Simulation summary

- PbSnS$_2$ (lead tin sulfide) [R-3m], +1.5% (11-20) biaxial strain: DFT (PBEsol) cell volume per atom 25.1 Å³ per atom
- CdMnTe$_2$ (cadmium manganese telluride) [Cm]: PET-OMat-S+D3(BJ) (machine-learned potential) cell volume per atom 32.5 Å³ per atom
- δ-H$_3$AlO$_3$, -1% (001) biaxial strain: DFT (PBE) (remark: doubtful) hole eff. mass (directional harmonic avg.) 2.295 m_0
- InGa3Se3S [P3m1], +2% biaxial strain in the (0001) plane: PBE+D3(BJ) (remark: without LO-TO splitting) highest Γ-point phonon frequency 299 cm^-1
- wurtzite MgO [P6$_3$mc]: GW (G₀W₀@LDA) computed E$_{gap}$ 5.79 eV; vs experiment: MgO (phase not stated): band gap = 7.8 eV (bulk value, approximate)
- B$_2$NP [R3m]: RPBE computed E$_{gap}$ 0.46 eV
- nitratine (NaNO3) [R-3c]: DFT (PBEsol) incompressibility 29 GPa; vs experiment: bulk modulus = 25.8 GPa (nitratine, single crystal, diamond-anvil single-crystal XRD)
- PdO2 [P42/mnm]: DFT (PBEsol) heat of formation -0.40 eV atom⁻¹
- LiAg2F6 [P321]: SevenNet-0 (machine-learned potential) cell volume per atom 14.2 Å³ per atom
- wurtzite GaAs [P63mc]: PET-OMat-S (machine-learned potential) lowest zone-centre optic mode frequency (negative when imaginary) 53.35 cm^-1
- Al$_2$NP [P3m1]: DFT (PBEsol) cell volume per atom 14.9 Å³ per atom
- Ca2HgSb [Fm-3m], +2% biaxial strain in the (111) plane: DFT (PBE) density of states N(E) averaged over approximately E$_F$ ± 0.2 eV 0.770 states/eV per atom, average Fermi velocity 5.510 10⁵ m/s
- Mn$_3$FePd$_3$Ni intermetallic [Imm2], -3% [100] uniaxial strain: DFT (PBEsol) (remark: not the ground state) a-axis length 3.807 Å, b 3.926 Å, lattice parameter c 14.27 Å, calculated density 9.319 g/cc, average nearest-neighbor distance ⟨d$_{NN}$⟩ 2.584 Å, minimum distance from Mn to its nearest neighbors 2.554 Å
- InGaO$_3$ (indium gallium oxide) [P6$_3$/mmc]: PET-MAD-S 1.6 (machine-learned potential) elastic tensor component C$_{44}$ 103.6 GPa, ν$_H$ 0.306, polycrystalline longitudinal sound velocity 6.741 km/s, transverse acoustic velocity v$_T$ in polycrystalline form 3.564 km/s, Debye temperature (elastic) 525.6 K
- ZrO$_2$ (zirconium oxide) [P3$_1$21]: MACE-MPA-0+D3(BJ) (machine-learned potential) cell volume per atom 25.5 Å³ per atom; vs experiment: ZrO2 (P21/c): volume = 11.73 Å³/atom (298 K, diffraction)
- FeRhAl2 [Fm-3m]: DFT (PBEsol) (remark: doubtful) density of states N(E) averaged over approximately E$_F$ ± 0.2 eV 0.624 states/eV per atom
- Pd$_3$Ag$_3$Sn$_2$ intermetallic [Pmm2], -1.6% (100) biaxial strain: r2SCAN meta-GGA longest center-to-vertex distance in the Ag coordination polyhedron 2.980 Å, (100) out-of-plane strain 1.696 %
- SrTiO$_3$ (strontium titanium oxide) [R3m]: DFT (PBEsol) cell volume per atom 11.8 Å³ per atom; vs experiment: SrTiO3 (Pm-3m): volume = 11.91 Å³/atom (diffraction)
- NaCuO (sodium copper oxide) [I4/mmm], -1% (001) biaxial strain: DFT (PBEsol) (remark: doubtful) hole eff. mass (directional harmonic avg.) 3.219 m_0
- SnGeSb$_2$TeSe$_4$ [Cm]: HSE06@PBE (remark: doubtful: the step to a band edge, which was taken from another method's bands, may not hold here) computed direct band gap 0.356 eV
- HfSSe, 2D form: vdW-DF2 electron affinity χ 5.29 eV
- Cd$_4$ZnO$_5$ (cadmium zinc oxide) [R-3m]: DFT (PBE) computed E$_{gap}$ 0.00 eV; vs experiment: Cd0.8Zn0.2O (alloy, Fm-3m): optical gap = 2.52 eV (film, Optical gap)
- Cd2AsCl [P3m1], +1.2% biaxial strain in the (0001) plane: DFT (PBE) lowest zone-centre optic mode frequency (negative when imaginary) 28.64 cm^-1
- 4H-SiC [P6$_3$mc], +1.5% (0001) biaxial strain: DFT (PBEsol) lowest zone-centre optic mode frequency (negative when imaginary) 188.8 cm^-1, mean electronic dielectric constant ε$_∞$ 7.279; vs experiment: unstrained SiC (4H, P63mc): electronic permittivity = 6.78 (along c)
- double perovskite Sr$_2$ZnWO$_6$ [P2$_1$/c]: optB88-vdW (remark: doubtful) hole eff. mass (directional harmonic avg.) 0.837 m_0
- cinnabar HgTe [P3121], at 4 GPa: PW91 lowest zone-centre optic mode frequency (negative when imaginary) 50.61 cm^-1
- Y$_2$GeSnO$_7$ [Cm], -0.75% (010) biaxial strain: DFT (PBE) longest center-to-vertex distance in the Ge coordination polyhedron 1.820 Å, (010) out-of-plane strain 0.882 %
- double perovskite Cs$_2$InSbBr$_6$, -2% (111) biaxial strain: r2SCAN meta-GGA ΔE vs. the undeformed cell 1.924 meV atom⁻¹, half-trace of the in-plane stress tensor (compression negative) -0.393 GPa
- Ni3Al7 [Im-3m]: MACE-MPA-0 (machine-learned potential) cell volume per atom 14.7 Å³ per atom
- Zr$_4$Hf$_3$N$_7$ (zirconium hafnium nitride) [C2/m], +3% (001) biaxial strain: r2SCAN meta-GGA cell volume per atom 12.3 Å³ per atom
- KLaSn$_2$O$_6$ (potassium lanthanum tin oxide) [P4/mmm]: PBEsol+SOC cell volume per atom 13.4 Å³ per atom
- Ag$_2$In$_2$GeS$_6$ [Cc], applied [010]–[001] shear of +3.38%: DFT (PBEsol) hole eff. mass (directional harmonic avg.) 0.932 m_0, ΔE vs. the undeformed cell 1.645 meV atom⁻¹, shear stress component 0.696 GPa